Computed values

When radium oxide (RaO) (P6₃/mmc, No. 194) is calculated with r²SCAN, the compression modulus is 67 GPa. We ran r2SCAN+D4 on Li2Te (P63/mmc) and found that its compression modulus is 27 GPa. We ran r2SCAN+U on NiPd₃O₄ (Cmmm, No. 65) and found that its compression modulus is 173 GPa. When BaNiTe₂ (Cmcm, No. 63) is calculated with r²SCAN, the compression modulus is 31 GPa. We ran r²SCAN on beryllium aluminate (BeAl₂O₄) (Fd3̄m, No. 227) and found that its compression modulus is 226 GPa. In the lab, BeAl2O4 (olivine, Pnma) shows a bulk modulus of 242 GPa (single crystal, 300 K, isothermal, K' fixed at 4, natural sample, high-pressure X-ray diffraction). When Zn₂ZrMo₄N₈ (P2/c, No. 13) is calculated with r²SCAN, the compression modulus is 269 GPa. When ordered Ba₀.₅Ca₀.₅ZnO₂ (Cm, No. 8) is calculated with r²SCAN, the compression modulus is 107 GPa. We ran r2SCAN+U on AlTiTaO₆ (P4₂nm, No. 102) and found that its compression modulus is 237 GPa. We ran r²SCAN on CaSc₄B₄ON₂ (P3m1, No. 156) and found that its compression modulus is 183 GPa. We ran r²SCAN on CaZnSbBr (P-3m1) and found that its compression modulus is 19 GPa. We ran r²SCAN on chalcopyrite silver gallium sulfide and found that its compression modulus is 68 GPa. As measured, AgGaS2 (I-42d) has a bulk modulus of 60 GPa (give or take 8, by high-pressure x-ray diffraction). We ran r2SCAN+rVV10 on CaYPS (R3m, No. 160) and found that its compression modulus is 72 GPa. We ran r2SCAN+rVV10 on InSb10Te (P3m1) and found that its compression modulus is 38 GPa. We ran r²SCAN on Sr₃Ir₂O₈ (P6̄2c, No. 190) and found that its compression modulus is 109 GPa. We ran r2SCAN+rVV10 on tin dioxide (SnO₂) (I4̄3m, No. 217) and found that its compression modulus is 12 GPa. Experimentally, SnO2 (rutile, P42/mnm) has a bulk modulus of 203 GPa. We ran r2SCAN+rVV10 on PdBi (P63/mmc) and found that its compression modulus is 106 GPa. We ran PBEsol on Li₂Zr₇S₉ (P3m1, No. 156) and found that its compression modulus is 102 GPa. When FeSnO3F (Amm2) is calculated with r2SCAN+U, the compression modulus is 181 GPa. We ran r2SCAN+rVV10 on Y₄CoSc₃W₄O₂₄ (P1, No. 1) and found that its compression modulus is 176 GPa. When vacancy-ordered double perovskite cesium tellurium iodide is calculated with r2SCAN+rVV10, the compression modulus is 14 GPa. When lithium bromide (LiBr) (P6₃/mmc, No. 194) is calculated with r²SCAN, the compression modulus is 28 GPa. As measured, LiBr (rocksalt, Fm-3m) has a bulk modulus of 23.56 GPa (298 K, isothermal, from compiled elastic constants). We ran r2SCAN+rVV10 on BaPdP2O7 (Pnma) and found that its compression modulus is 39 GPa. When BaLa₂O₂F₄ (I4/mmm, No. 139) is calculated with r²SCAN, the compression modulus is 95 GPa. We ran r²SCAN on Er2BiThO4 (P4/mmm) and found that its compression modulus is 100 GPa. When YTc2Si (Cmcm) is calculated with r2SCAN+rVV10, the compression modulus is 121 GPa. We ran r²SCAN on Ca₄ZnSi₇ (P3m1, No. 156) and found that its compression modulus is 61 GPa. We ran r²SCAN on Mg₃VS₄ (Pm3̄m, No. 221) and found that its compression modulus is 82 GPa. We ran r²SCAN on Cu₃Co₃S₈ (R3̄m, No. 166) and found that its compression modulus is 115 GPa. We ran r²SCAN on Ba2BiCdO6 (Fm-3m) and found that its compression modulus is 111 GPa. We ran r²SCAN on YScTe₂Se₂ (C2/c, No. 15) and found that its compression modulus is 41 GPa. We ran r2SCAN+rVV10 on ordered Mg₀.₅Zn₀.₅S (P4̄m2, No. 115) and found that its compression modulus is 70 GPa. We ran r²SCAN on Al6As4O15 (P-1) and found that its compression modulus is 76 GPa.